DFT results

Q: What does SevenNet-l3i5 (machine-learned potential) give for ordered Mg0.5Cd1.5SnO3 [P3m1]?
A: The enthalpy of formation is -1.20 eV/atom.

Task: estimate the PBE result for Sr2Ag5Zn5 [P6mm] (+1.5% biaxial strain in the (0001) plane).
Answer: strain perpendicular to the (0001) plane -1.176 %

Q: What does HSE06 give for a two-dimensional structure of Hf3SnS8?
A: The CBM depth below vacuum is 6.11 eV.

Task: estimate the PBE result for ordered Mg0.5Cd0.5Se [R3m].
Answer: computed E_g^dir 1.266 eV

Task: estimate the LDA result for ordered GaSe0.25S0.75 [P3m1] (+1.5% biaxial strain in the (0001) plane, other dimensions held).
Answer: computed energy gap 0.88 eV

Task: estimate the TPSS result for Ag3Cd [P63/mmc] (remark: doubtful).
Answer: electronic density of states near the Fermi level (within about 0.2 eV) 0.217 states/eV per atom

Q: What does PBE give for TaNb3N4 [P-6m2] (+1.5% biaxial strain in the (10-10) plane)?
A: The computed energy gap is 0.00 eV.

When SrCd2Sb2 (P-3m1) is measured, a = 4.709, c = 7.822 Å (diffraction).
Q: What does r2SCAN give for SrCd2Sb2 [P-3m1]?
A: The density ρ is 5.976 g cm⁻³, the average distance from each atom to its closest neighbor is 2.994 Å, the unit cell dimension a is 4.755 Å, the c lattice constant is 7.890 Å and the mean distance between the cadmium site and the 4 closest atoms is 2.920 Å.

Task: estimate the PBEsol result for Au3InBi [P2/m] (-3% biaxial strain in the (001) plane).
Answer: longest Au bond length in the first coordination shell 3.699 Å and strain perpendicular to the (001) plane 5.134 %

Q: What does HSE06 give for SnGeSi2O8 [Immm] (+3% shear strain between [001] and [100])?
A: The computed E_g^dir is 4.409 eV.

Q: What does PBE give for a two-dimensional structure of ordered Sn0.375Ge0.625S0.375Se0.625?
A: The hole conductivity effective mass (directional harmonic mean) is 0.357 m₀.

Q: What does r2SCAN give for PtSn3P2 [P1]?
A: The electronic density of states near the Fermi level (within about 0.4 eV) is 0.128 states/eV per atom.

Q: What does r2SCAN+rVV10 give for PbSb [P4/mmm]?
A: The mean atomic volume is 30.9 Å³/atom.

Q: What does r2SCAN give for Ti3Mo [Fm-3m] (remark: doubtful)?
A: The mean atomic volume is 16.6 Å³/atom.

Task: estimate the LDA result for BiVSe4 [P-6m2] (+4.5% shear strain between [11-20] and [0001]).
Answer: net spin moment 0.15 μB per atom

Q: What does r2SCAN give for Ti2CSn MAX phase [P63/mmc] (remark: doubtful: the k-mesh, or the interpolation on it, may be too coarse)?
A: The electronic density of states near the Fermi level (within about 0.2 eV) is 0.441 states/eV per atom.

In experiments on unstrained NiSi (Pnma), the volume is 12.10 Å³/atom (diffraction).
Task: estimate the LDA result for MnP-type nickel monosilicide (-1.5% biaxial strain in the (100) plane).
Answer: mean atomic volume 11.3 Å³/atom

When As2Se3 (amorphous) is measured, the optical gap is 1.8 eV (bulk glass).
Task: estimate the HSE06@PBE result for diarsenic triselenide [C2/m].
Answer: computed energy gap 0.92 eV

Q: What does PBEsol give for ordered CdSe0.75Te0.25 [R-3m]?
A: The enthalpy of formation is -0.41 eV/atom.

In experiments on FeCl2 (R-3m), the volume is 21.91 Å³/atom (diffraction).
Task: estimate the rev-vdW-DF2 result for 1T-iron dichloride [P-3m1] (started as C2/m).
Answer: mean atomic volume 20.3 Å³/atom

Task: estimate the PBEsol result for ordered Mg0.5Cd0.5O [P3m1].
Answer: mean atomic volume 14.0 Å³/atom

As measured, unstrained GaP (F-43m) has a volume of 20.24 Å³/atom (diffraction).
Task: estimate the PET-OMAD-S (machine-learned potential) result for gallium monophosphide [R-3m] (+2% biaxial strain in the (11-20) plane).
Answer: mean atomic volume 20.7 Å³/atom

Task: estimate the PET-OMAD-S (machine-learned potential) result for ordered Cd0.5Hg0.5Se [P-4m2] (remark: without LO-TO splitting).
Answer: top zone-centre optical mode 180 cm⁻¹

Experimentally, HfSiO4 (I41/amd) has a Young's modulus of 297 GPa (powder, nanoindentation).
Q: What does MACE-MPA-0 (machine-learned potential) give for HfSiO4 [Cmmm]?
A: The Voigt–Reuss–Hill shear modulus is 129.8 GPa and the E_Hill is 327.8 GPa.